Computed values

PBEsol run on M'-lutetium tantalate finished: calculated smallest direct gap = 4.317 eV
PBE run on MgZn2O3 (P3m1), P3m1 order with 33% unlike pairs finished: relative energy vs. the P3m1 ordering with 17% heteroatomic pairs = -2.441 meV atom⁻¹
MACE-MPA-0 (machine-learned potential) run on cubic ZnCuIn4O8 (F-43m) finished: compression modulus = 122 GPa
HSE06@PBE run on Pt3GeSe4, two-dimensional (2D) nanosheet (remark: doubtful: the step to a band edge, which was taken from another method's bands, may not hold here) finished: calculated bandgap energy = 0.9 eV
PBE run on tetragonal BaCu2PI (I4mm) (remark: doubtful: the gap is so narrow that the bands may be inverted) finished: effective mass of electrons = 0.31 m_0
PBEsol run on monoclinic Tl2AuCuO2 (C2/m) (remark: without LO-TO splitting) finished: maximum zone-center phonon frequency (no LO-TO splitting) = 623 cm-1
PBE run on monoclinic CrPtO2 (C2/m) (remark: doubtful: the average over energy may be far from the value at the Fermi level itself, and can even change the other way) finished: density of states within about 0.4 eV of the Fermi energy = 0.169 states/eV per atom
PET-OMat-S (machine-learned potential) run on TaNb3As2N2 (Pmm2) finished: formation energy from the elements = -0.6 eV atom⁻¹
PBE run on rhombohedral Li2TaNbO6 (R-3), +1.5% biaxial strain in the (0001) plane finished: V/N = 11 A^3/atom
r²SCAN run on Na3AlP2 (C2/c), -3% biaxial strain in the (001) plane finished: reciprocal of the direction-averaged inverse hole effective mass = 1.454 m_0, strain energy = 7.625 meV atom⁻¹, ⟨σ∥⟩ (tension positive) = -1.799 GPa
LDA run on orthorhombic Ag3In (Cmmm) (remark: doubtful: it includes the strain energy of another functional's geometry) finished: formation energy from the elements = 0.1 eV atom⁻¹
r²SCAN run on hexagonal YTaFe4 (P-6m2), spins ferromagnetic finished: density of states within about 0.4 eV of the Fermi energy = 0.598 states/eV per atom, spin polarization near the Fermi level = -2.94 %, largest local spin magnetic moment μ_spin = 2.520 μB
PBE run on KLaSn2O6 (P4/mmm), +0.5% biaxial strain in the (001) plane finished: a-axis length = 4.118 Å, cell length c = 8.242 Å, mass per unit volume = 6.076 g/cm3, nearest-neighbor distance averaged over all atoms = 2.215 Å, min. Sn–1NN distance = 2.033 Å, longest Sn–neighbour distance in the first coordination sphere = 2.088 Å
SevenNet-l3i5 (machine-learned potential) run on rhombohedral GdGa3O6 (R3) finished: V/N = 11 A^3/atom
r²SCAN run on rhombohedral MgInAlO4 (R3m), +1.6% biaxial strain in the (0001) plane finished: strain energy = 5.163 meV atom⁻¹, ⟨σ∥⟩ (tension positive) = 4.660 GPa
SevenNet-0 (machine-learned potential) run on rhombohedral EuPbSeTe (R3m) finished: arithmetic mean of the Voigt and Reuss shear moduli = 18.93 GPa, VRH-averaged elastic modulus E = 48.89 GPa, stiffness matrix element C11 = 60.85 GPa, stiffness matrix element C12 = 22.88 GPa, stiffness matrix element C13 = 31.02 GPa, stiffness matrix element C33 = 59.79 GPa
HSE06@PBE run on rhombohedral sodium bismuth sulfide (R-3m), -1% biaxial strain in the (0001) plane finished: calculated smallest direct gap = 2.292 eV; vs measured: NaBiS2 (alloy, Fm-3m): band gap = 1.4 eV (nanostructure, optical absorption)
LDA run on monoclinic GeZn6O7 (C2/m) finished: calculated bandgap energy = 1.3 eV
PBEsol run on PdNi7Ge7Si (Pm), -0.8% biaxial strain in the (001) plane finished: density of states within about 0.4 eV of the Fermi energy = 0.353 states/eV per atom
r²SCAN run on orthorhombic Ba3Ti2SnO9 (Cmmm) finished: formation energy from the elements = -3.1 eV atom⁻¹
GLLB-SC run on indium monoselenide, two-dimensional (2D) nanosheet finished: effective mass of electrons = 0.21 m_0
PBEsol run on tetragonal Mn3Ru3Sn2 (P4mm), on the lattice of Mn3Co3Sn2 finished: density of states within about 0.2 eV of the Fermi energy = 1.004 states/eV per atom, spin polarization near the Fermi level = 7.66 %, largest local spin magnetic moment μ_spin = 2.501 μB
PBE run on orthorhombic chromium diantimonide (Pnn2), -3.6% uniaxial strain along [010] finished: calculated bandgap energy = 0.0 eV; vs measured: unstrained CrSb2 (Pnnm): band gap = 0.1 eV (single crystal, activated resistivity)
r²SCAN run on YGe2SbS5, two-dimensional (2D) nanosheet finished: formation energy from the elements = -0.8 eV atom⁻¹
HSE06 run on cubic silver metavanadate (Fd-3m) finished: calculated bandgap energy = 2.0 eV
SevenNet-l3i5 (machine-learned potential) run on hexagonal Zr3C (P6_322) finished: stiffness matrix element C44 = 37.32 GPa
HSE06@PBE run on β-silicon nitride, at 9 GPa finished: calculated smallest direct gap = 6.163 eV; vs measured: Si3N4 (c (cubic), Fd-3m) at ambient pressure: band gap = 4.8 eV
rigid-ion Morse (force field) run on Li8GeO6 (P63cm), -0.5% uniaxial strain along [1-100] finished: strain energy = 0.073 meV atom⁻¹, uniaxial normal stress (compression negative) = -0.500 GPa
EAM (force field) run on orthorhombic Ta3Mo5 (Pmmm), +3% biaxial strain in the (010) plane finished: strain energy = 32.04 meV atom⁻¹, ⟨σ∥⟩ (tension positive) = 9.852 GPa
vdW-DF-C09 run on TiTaSi4 (P21/m), P21/m order with 33% unlike pairs (remark: doubtful: it includes the strain energy of another functional's geometry) finished: formation energy from the elements = -0.5 eV atom⁻¹
MACE-MPA-0 (machine-learned potential) run on tetragonal hafnia (P4_2/nmc), -1.2% biaxial strain in the (001) plane finished: strain energy = 6.003 meV atom⁻¹, ⟨σ∥⟩ (tension positive) = -7.265 GPa
MACE-MPA-0+D3(BJ) (machine-learned potential) run on HfSnSSe3 (P3m1), -2% biaxial strain in the (0001) plane finished: V/N = 24 A^3/atom